Zn2MoSiN4 (space group No. 160); r2SCAN; mean atomic volume 10.5 Å^3/atom
Zn2GaAlSb2Se2 (space group P21), light: sun, lifetime: 1, gap: HSE06, bands: semilocal; HSE06, with r²SCAN's spin-orbit correction; theoretical band gap Eg in the photovoltaic cell 1.78 eV
MnFe4In5O15 (space group Cmcm); r²SCAN+U+rVV10; bulk modulus K 191 GPa
Sr2SnWO6 (space group P1); r2SCAN; mean atomic volume 15.7 Å^3/atom
ScIrO4 (space group No. 109); HSE06; theoretical bandgap energy 0.85 eV
V4BeC4 (space group No. 87), (110) surface; PBEsol; surface energy γ 1.94 J/m2
NaIn3 (space group No. 12), (001) surface; r2SCAN; surface energy γ 0.43 J/m2
TiRu3B2 (space group No. 6); r2SCAN (remark: the magnetic order is undecided); magnetization M 0.06 μ_B/atom
Li5Fe4CoAs5 (space group No. 85), (001) surface; r2SCAN; surface energy γ 0.38 J/m2
Cd2ZnBiSb (space group No. 160); r²SCAN+D4; magnetization M 0.00 μ_B/atom
GeBN2Cl (space group P21); r²SCAN+rVV10; mean atomic volume 17.1 Å^3/atom
tetragonal CsN3 (space group I4/mcm); r²SCAN+rVV10; theoretical bandgap energy 4.55 eV
Mg5As2Te2 (space group No. 164); HSE06; theoretical bandgap energy 1.62 eV
Sr2NbN3 (space group C2/c), no spin; r2SCAN; heat of formation -1.29 eV per atom
Au2ScCrS4 (space group No. 15); r2SCAN; maximum magnetic moment on an individual atom 2.76 μ_B; saturation magnetic polarisation Js 0.00 T; energy gain of the FM state over the most stable alternative spin configuration -4 meV per magnetic atom
CoNbN2 (space group No. 186); r2SCAN; calculated density 6.89 g/cm^3; energy above the lowest-energy combination of other phases 168 meV per atom; cohesive energy (E_coh) 5.73 eV per atom; Fermi-level density of states 0.17 per eV per atom
chalcopyrite CuAlSe2, light: 450, lifetime: 1, gap: HSE06, bands: semilocal, shift: 0.34; a photovoltaic cell's simulation (drift-diffusion from r²SCAN+rVV10 and HSE06, with an input set by hand) (remark: with an input set by hand); laser power converter efficiency at a wavelength of 450 nm 55.1 %; Voc under 450 nm laser irradiation 2.15 V; zero-bias spectral responsivity (SR) at a laser wavelength of 450 nm 318 mA/W; FF (laser, λ = 450 nm) 81 %
SrInO2(NO2) (space group No. 59); r2SCAN; calculated density 5.11 g/cm^3; energy above the lowest-energy combination of other phases 197 meV per atom; cohesive energy (E_coh) 4.45 eV per atom
alpha-SnO (space group No. 129); r²SCAN+U+rVV10; bulk modulus K 46 GPa [experiment: bulk modulus = 35 GPa (powder, energy-dispersive X-ray diffraction under pressure)]
Y2Mg2O5 (space group R32); r2SCAN; mean atomic volume 12.8 Å^3/atom
Sr6Sn2NF (space group No. 225); r²SCAN+rVV10; calculated density 4.72 g/cm^3; energy above the lowest-energy combination of other phases -46 meV per atom; cohesive energy (E_coh) 3.81 eV per atom
Cu2Se3 (space group No. 36); HSE06+D3; mean atomic volume 19.4 Å^3/atom
Au4S (space group P-1); r²SCAN+rVV10; magnetization M 0.00 μ_B/atom
Sr3VO5 (space group No. 54); r²SCAN+U; calculated density 5.13 g/cm^3; energy above the lowest-energy combination of other phases 0 meV per atom